{"compound": "B1 aluminum nitride", "system": "+3.6% shear strain between [110] and [001]", "method": "GLLB-SC", "theoretical band gap [eV]": 7.17, "observed": "unstrained AlN (wurtzite, P63mc): band gap = 6.2 eV (300 K, direct)"}
{"compound": "monoclinic Cs2SrMg2S4", "space_group": "C2/m, no. 12", "system": "+1.6% biaxial strain in the (001) plane, other dimensions held", "method": "PBEsol+D3(BJ)", "theoretical band gap [eV]": 2.68}
{"compound": "GeBi2Te4", "space_group": "R3m", "method": "DFT-LDA", "theoretical band gap [eV]": 0.33, "observed": "GeBi2Te4 (R-3m): band gap = 0.18 eV"}
{"compound": "rhombohedral GaAuBi2", "space_group": "R3m, no. 160", "system": "at 6 GPa", "method": "r²SCAN-L", "theoretical band gap [eV]": 0.00}
{"compound": "orthorhombic BiNO2F6", "space_group": "Cmmm, no. 65", "system": "at 6 GPa", "method": "rSCAN", "theoretical band gap [eV]": 3.84}
{"compound": "tetragonal Ta2Si3C4Ge", "space_group": "I-4m2, no. 119", "system": "-3% biaxial strain in the (110) plane", "method": "DFT-LDA", "theoretical band gap [eV]": 0.00}
{"compound": "rhombohedral In2Ga3P2As3", "space_group": "R3m, no. 160", "method": "r2SCAN meta-GGA", "theoretical band gap [eV]": 0.54}
{"compound": "NiAs-type niobium monosulfide", "space_group": "P63/mmc, no. 194", "system": "-1.5% biaxial strain in the (10-10) plane", "method": "HISS", "theoretical band gap [eV]": 0.00}
{"compound": "Sr4SbTe2Cl", "space_group": "I4/mmm", "method": "HSE12s+SOC", "theoretical band gap [eV]": 1.57}
{"compound": "monoclinic magnesium chromate (MgCrO4)", "space_group": "P21/c, no. 14", "system": "on the lattice of MgMoO4", "method": "HSE06 hybrid DFT", "theoretical band gap [eV]": 4.32}
{"compound": "monoclinic Cs3RbPd2Te4", "space_group": "C2, no. 5", "system": "at 4 GPa", "method": "TASK", "theoretical band gap [eV]": 1.14}
{"compound": "rhombohedral lithium hydride (LiH)", "space_group": "R3m, no. 160", "system": "-1.5% biaxial strain in the (0001) plane", "method": "TPSSh", "theoretical band gap [eV]": 4.31}
{"compound": "rhombohedral TiTaC2", "space_group": "R3m, no. 160", "method": "GGA-PBEsol", "theoretical band gap [eV]": 0.00}
{"compound": "cubic Mn2CoSn", "space_group": "F-43m, no. 216", "system": "+2.4% uniaxial strain along [111]", "method": "HSE03", "theoretical band gap [eV]": 0.00}
{"compound": "tetragonal AcZn2PN4", "space_group": "I-42m, no. 121", "system": "+2.25% biaxial strain in the (100) plane, other dimensions held", "method": "HSE06 hybrid DFT", "theoretical band gap [eV]": 2.43}
{"compound": "CsCl-type ruthenium aluminide", "system": "+3% shear strain between [001] and [110]", "method": "HSE06 hybrid DFT", "theoretical band gap [eV]": 0.00, "observed": "unstrained RuAl (Pm-3m): band gap = 0 eV (metallic, no gap)"}